1. Ba2YbTaO6 [Fm-3m]: r2SCAN0 volume per atom 14.6 A^3/atom [experiment: volume = 14.77 Å³/atom (diffraction)]
2. SrMg3SiN4 [I41/a]: MS2 volume per atom 12.4 A^3/atom [experiment: volume = 12.40 Å³/atom (293 K, diffraction)]
3. Na₃Li(SO₄)₂·6H₂O [R3c]: RPBE volume per atom 10.9 A^3/atom
4. Li3BO3 [P21/c]: r2SCAN volume per atom 8.6 A^3/atom [experiment: volume = 8.74 Å³/atom (diffraction)]
5. In₂Au [Fm3̄m]: B3LYP volume per atom 26.2 A^3/atom [experiment: volume = 22.91 Å³/atom (diffraction)]
6. zinc-blende indium monoantimonide [F4̄3m]: PET-MAD (a learned potential that was trained on r2SCAN), at its own relaxed structure and not DFT's volume per atom 35.0 A^3/atom [experiment: volume = 34.12 Å³/atom (diffraction)]
7. NaBa4Sb3O12 [Im-3m]: PBEsol volume per atom 14.2 A^3/atom [experiment: volume = 14.18 Å³/atom (298 K, diffraction)]
8. B2 RhHo: PBE0 volume per atom 19.4 A^3/atom [experiment: volume = 19.26 Å³/atom (diffraction)]
9. NiTiSb [F4̄3m]: PBEsol volume per atom 16.9 A^3/atom [experiment: volume = 16.92 Å³/atom (diffraction)]
10. C15 Mo₂Hf: r2SCAN-L volume per atom 18.0 A^3/atom [experiment: volume = 17.93 Å³/atom (diffraction)]
11. Sn₃NaK₃Se₈ [P4/nbm]: SCAN volume per atom 30.7 A^3/atom
12. titanite-type CaSi₂O₅ [C2/c]: AM05 volume per atom 10.1 A^3/atom [experiment: volume = 10.00 Å³/atom (diffraction)]